formula  space group  system  functional  remark  maximum zone-center phonon frequency (no LO-TO splitting) [cm⁻¹]  observed
Rb2AgSbCl6  Fm-3m  -  GGA-PBEsol  without LO-TO splitting  278  -
cubic STO  -  at 8 GPa  rigid-ion Morse (force field)  without LO-TO splitting  736  SrTiO3 (cubic perovskite, Pm-3m) at ambient pressure: highest zone-centre phonon = 546 cm⁻¹ (earlier experimental reports)
orthorhombic niobium(V) oxide  Pmmn  -  GGA-PBEsol  without LO-TO splitting  964  Nb2O5 (H, P2/m): highest zone-centre phonon = 995 cm⁻¹ (298 K)
MoWS₄  -  sheet  rev-vdW-DF2  without LO-TO splitting  454  -
hexagonal MoSeTe  P-6m2  +2.25% uniaxial strain along [1-100]  MACE-MPA-0+D3(BJ) (machine-learned potential)  without LO-TO splitting  309  -
hexagonal LuTaS₂  P-6m2  -  GGA-PBEsol  without LO-TO splitting  414  -
tetragonal Cr₂Sr₃O₅Br₂  I4/mmm  -  MACE-MPA-0 (machine-learned potential)  without LO-TO splitting  725  -
monoclinic AuB₃O₆  C2  -  MACE-MPA-0 (machine-learned potential)  without LO-TO splitting  1356  -
anatase-type stannic oxide  I4₁/amd  -  SevenNet-0+D3(BJ) (machine-learned potential)  without LO-TO splitting  696  SnO2 (rutile, P42/mnm): highest zone-centre phonon = 779.2 cm⁻¹ (powder, Raman)
c-boron arsenide  -  -0.8% biaxial strain in the (001) plane  GGA-PBEsol  without LO-TO splitting  703  unstrained BAs (zinc blende, F-43m): highest zone-centre phonon = 698 cm⁻¹ (single crystal, 294 K, Raman spectroscopy)
trigonal Si₂GeSn  P3m1  +3% biaxial strain in the (0001) plane, other dimensions held  GFN1-xTB (tight binding)  without LO-TO splitting  351  -
AgAu2N  P4/mmm  +1% biaxial strain in the (001) plane  SCAN  without LO-TO splitting  445  -